DFT results

crystal & symmetry & method & result & lab value \\
\hline
CaFe2Ti2(PO4)6 & R3 & r²SCAN & μ_0M_s 0.22 T & - \\
Ba2NiP & Imm2 & r²SCAN+rVV10 & μ_0M_s 0.081 T; spin polarization of the density of states at the Fermi level -30 % & - \\
perovskite CrPuO3 & - & r²SCAN+U & μ_0M_s 1.02 T & - \\
monoclinic Ni3Sn(PO4)4 & Pm, No. 6 & r²SCAN+U & μ_0M_s 0.18 T; spin polarization of the density of states at the Fermi level 100 % & - \\
triclinic CoTa2Se6 & P-1, No. 2 & r²SCAN+rVV10 & μ_0M_s 0.048 T; spin polarization of the density of states at the Fermi level -50 % & - \\
monoclinic NiIr3O6 & P2/m, No. 10 & r²SCAN & μ_0M_s 0.17 T; spin polarization of the density of states at the Fermi level 50 % & - \\
monoclinic Pu2NBr3 & C2/m, No. 12 & r²SCAN+rVV10 & μ_0M_s 0.75 T & - \\
Ca2CoRhO6 & P-1 & r²SCAN & μ_0M_s 0.22 T; spin polarization of the density of states at the Fermi level -100 % & - \\
Sr3FeRhO7 & I4mm & r²SCAN & μ_0M_s 0.38 T; spin polarization of the density of states at the Fermi level -53 % & - \\
CrB-type manganese monoboride & - & r²SCAN & μ_0M_s 1.46 T; spin polarization of the density of states at the Fermi level 8 % & saturation moment per atom = 0.77 μB (10 K, vibrating-sample magnetometry) \\
orthorhombic EuO(NO3) & Aem2, No. 39 & r²SCAN+rVV10 & μ_0M_s 0.94 T & - \\
orthorhombic AgAl4Se7 & Pmn21, No. 31 & r²SCAN+rVV10 & μ_0M_s 0.035 T & - \\
double perovskite La2NiIrO6 & - & r²SCAN & μ_0M_s 0.28 T; spin polarization of the density of states at the Fermi level -98 % & - \\
rhombohedral Cu3MgFe2O8 & R-3m, No. 166 & r²SCAN & μ_0M_s 0.41 T; spin polarization of the density of states at the Fermi level 100 % & - \\
monoclinic BaCr(PO4)2 & C2/m, No. 12 & r²SCAN+U & μ_0M_s 0.15 T & - \\
monoclinic Ba4PdCu & P2/m, No. 10 & r²SCAN+rVV10 & μ_0M_s 0.023 T; spin polarization of the density of states at the Fermi level 24 % & - \\
trigonal NiPt2O6 & P-31m, No. 162 & r²SCAN & μ_0M_s 0.49 T; spin polarization of the density of states at the Fermi level -99 % & - \\
tetragonal Ba2NiO4 & I4/mmm, No. 139 & r²SCAN & μ_0M_s 0.085 T; spin polarization of the density of states at the Fermi level -65 % & - \\
triclinic Cu2RhCl6 & P-1, No. 2 & r²SCAN+rVV10 & μ_0M_s 0.063 T; spin polarization of the density of states at the Fermi level -100 % & - \\
monoclinic YCrI6 & C2, No. 5 & r²SCAN+U+rVV10 & μ_0M_s 0.11 T & - \\
Fe3PtN & Pm-3m & r²SCAN & μ_0M_s 1.79 T; spin polarization of the density of states at the Fermi level -71 % & saturation moment per atom = 1.58 μB (fcc) \\
monoclinic Pb2Mn3O8 & C2/m, No. 12 & r²SCAN+U+rVV10 & μ_0M_s 0.62 T & - \\
trigonal Mn3BrCl7 & P3m1, No. 156 & r²SCAN+U+rVV10 & μ_0M_s 0.57 T; spin polarization of the density of states at the Fermi level 100 % & - \\
monoclinic Eu2Br5 & P21/m, No. 11 & r²SCAN+rVV10 & μ_0M_s 0.69 T; spin polarization of the density of states at the Fermi level 100 % & - \\